First-principles data

| Compound | Space group | System | Method | Remark | top zone-centre optical mode [1/cm] | lab value |
|---|---|---|---|---|---|---|
| tetragonal ordered K1.5Na0.5O | No. 115 | - | SevenNet-0 (machine-learned potential) | without LO-TO splitting | 272 | - |
| tetragonal ZrIr2Ni | No. 123 | - | DFT (LDA) | without LO-TO splitting | 238 | - |
| triclinic CaGe2O5 | - | -1% biaxial strain in the (100) plane | rigid-ion Morse (force field) | without LO-TO splitting | 958 | - |
| tetragonal Ba2Cu2CoO2Se2 | No. 139 | - | DFT-PBEsol | without LO-TO splitting | 445 | - |
| orthorhombic Sb2Se3 | - | - | r²SCAN+D3(BJ) | without LO-TO splitting | 232 | highest zone-centre phonon = 213.3 cm⁻¹ (orthorhombic Pbnm, single crystal, Raman spectroscopy) |
| thortveitite-type In2Si2O7 | - | -2.4% uniaxial strain along [010], other dimensions held | DFT-PBEsol | without LO-TO splitting | 1128 | unstrained In2Si2O7 (C2/m): highest zone-centre phonon = 1175 cm⁻¹ (infrared spectroscopy) |
| L12 PtPd3 | - | -1% biaxial strain in the (001) plane | EAM (force field) | without LO-TO splitting | 214 | - |
| orthorhombic ordered Al0.5Ga0.5OCl | No. 25 | - | r²SCAN+D3(BJ) | without LO-TO splitting | 782 | - |